First-principles data

When In5P2As3 (Cm) (at 6 GPa) is calculated with PET-OMAD-S (machine-learned potential) (remark: without LO-TO splitting), the highest-frequency Γ mode without LO–TO splitting is 354 1/cm.

We ran RPA@r2SCAN on rhombohedral TaTe₂H (R3m) and found that its E_f is -0.47 eV/atom.

When monoclinic rubidium palladium mercury chloride Rb₂PdHg₂Cl₈ (C2/m) (+1.5% shear strain between [010] and [001]) is calculated with mBEEF, the ΔE vs. the undeformed cell is 0.083 meV atom⁻¹ and the τ is 0.053 GPa.

When orthorhombic magnesium zinc hafnium oxide MgZnHfO₄ (Imma) is calculated with PET-OMat-S+D3(BJ) (machine-learned potential), the B0 is 147 GPa.

We ran r2SCAN on tetragonal Ca-Rh-Sn compound CaRhSn (P4/nmm) and found that its N(E) within ~0.4 eV of EF is 0.625 states/eV per atom and its highest Γ-point phonon frequency of the simulation cell is 207.3 1/cm.

When MnAu4 (C2/m) is calculated with WC (remark: not the ground state), the magnetic moment is 0.00 μ_B/atom. Experimentally, MnAu4 (I4/m) has a net moment of 0.82 μB/atom (at 4 K, by SQUID magnetometry, on a polycrystal).

When tetragonal La-Au-Zn-In compound LaAu₄ZnIn (I4̄m2) is calculated with PBEsol, the calculated E_gap is 0.00 eV.

When monoclinic Sr₆SeSTe₄ (C2/m) is calculated with PBEsol, the minimum optical phonon frequency ω_min at the Γ point (imaginary modes negative) is 53.16 1/cm, the average ε∞ is 5.950 and the static refractive index n(0) averaged over directions is 2.439.

When Ca3Ga6BiSb2 (C2/m) is calculated with HSE06, the volume per atom is 23.9 A^3/atom.

When beta-PbO₂ (P4₂/mnm) (-2.4% biaxial strain in the (100) plane) is calculated with r2SCAN, the volume per atom is 13.9 A^3/atom. In the lab, unstrained PbO2 (P42/mnm) shows a volume of 13.88 Å³/atom (diffraction).

When Sc2InAuO6 (P-1) is calculated with MACE-MPA-0 (machine-learned potential), the E_f is -2.28 eV/atom.

When cubic ordered InP₀.₇₅As₀.₂₅ (P4̄3m) is calculated with r2SCANh, the calculated E_gap is 1.25 eV.

When CoCN2 (P63/mmc) is calculated with vdW-DF2, the N(E) within ~0.2 eV of EF is 0.441 states/eV per atom.

When orthorhombic AgPS (Pnma) is calculated with PET-OMAD-S (machine-learned potential), the volume per atom is 20.1 A^3/atom.

When orthorhombic Cu₂GeTe₃ (Imm2) (+1% biaxial strain in the (010) plane) is calculated with PET-MAD-S 1.6 (machine-learned potential) (remark: without LO-TO splitting), the highest-frequency Γ mode without LO–TO splitting is 214 1/cm.

We ran PET-OMat-S (machine-learned potential) on orthorhombic Ta₃Mn₃Ir₃Al₂Tl (Imm2) (-1.5% biaxial strain in the (001) plane) (remark: without LO-TO splitting) and found that its highest-frequency Γ mode without LO–TO splitting is 326 1/cm.